Simulation summary

GdRh (space group Pm-3m)
functional: BLYP
lattice constant a: 3.520 Å
experiment: a = 3.442 Å (CsCl type)

MnP-type PdGe (space group Pnma)
functional: PBE
lattice constant a: 5.859 Å
lattice constant b: 3.569 Å
lattice constant c: 6.347 Å
experiment: a = 5.8, b = 3.5 Å (powder, X-ray diffraction, on the paper's own axes)

tetragonal Na3PS4 (space group P-421c)
functional: RPBE
lattice constant a: 7.174 Å
lattice constant c: 7.330 Å
experiment: a = 6.954, c = 7.088 Å (298 K, powder XRD)

AlInP2 (space group I-42d)
functional: vdW-DF3-opt2
lattice constant a: 5.696 Å
lattice constant c: 11.342 Å

rock-salt LaTe (space group Fm-3m)
functional: vdW-DF-cx
lattice constant a: 6.406 Å
experiment: a = 6.435 Å

alpha-Li3N
functional: PBE
lattice constant a: 3.635 Å
lattice constant c: 3.870 Å
experiment: a = 3.66, c = 3.89 Å (P6/mmm)

Ag3PO4 (space group P-43n)
functional: vdW-DF2
lattice constant a: 6.229 Å
experiment: a = 6.01 Å (H2_1, diffraction)

orthorhombic ZrSrO3 (space group Pnma)
functional: HSEsol
lattice constant a: 5.785 Å
lattice constant b: 8.127 Å
lattice constant c: 5.734 Å
experiment: a = 4.101 Å (perovskite, on the paper's own axes)

Ag2Gd (space group I4/mmm)
functional: r2SCAN+D3
lattice constant a: 3.710 Å
lattice constant c: 9.254 Å
experiment: a = 3.728, c = 9.296 Å (MoSi2 type, X-ray diffraction)

pseudo-hollandite Cr5TlSe8
functional: HSEsol
lattice constant a: 18.717 Å
lattice constant b: 3.625 Å
lattice constant c: 8.962 Å
cell angle β: 105.24 degrees
experiment: a = 18.699, b = 3.594, c = 8.942 Å (diffraction, on the paper's own axes)

PbFCl-type SrClF
functional: SCAN
lattice constant a: 4.097 Å
lattice constant c: 6.936 Å
experiment: a = 4.126 Å (PbFCl type)

alpha-W2LuKO8
functional: rev-vdW-DF2
lattice constant a: 10.664 Å
lattice constant b: 10.276 Å
lattice constant c: 7.495 Å
cell angle β: 130.81 degrees
experiment: a = 10.576, b = 10.214, c = 7.487 Å (single crystal, single-crystal X-ray diffraction, on the paper's own axes)

Mn5Si3-type Y5Si3
functional: HSEsol
lattice constant a: 8.383 Å
lattice constant c: 6.317 Å
experiment: a = 8.403, c = 6.303 Å (Mn5Si3 type)

Cu2PbO2 (space group C2/c)
functional: vdW-DF3-opt2
lattice constant a: 8.158 Å
lattice constant b: 8.320 Å
lattice constant c: 6.077 Å
cell angle β: 132.73 degrees
experiment: a = 8.223, b = 8.289, c = 6.015 Å (diffraction, on the paper's own axes)

WB4 (space group P6_3/mmc)
functional: vdW-DF3-opt2
lattice constant a: 2.947 Å
lattice constant c: 10.985 Å

wurtzite GaN (space group P6_3mc)
functional: rev-vdW-DF2
lattice constant a: 3.205 Å
lattice constant c: 5.227 Å
experiment: a = 3.19 Å (300 K)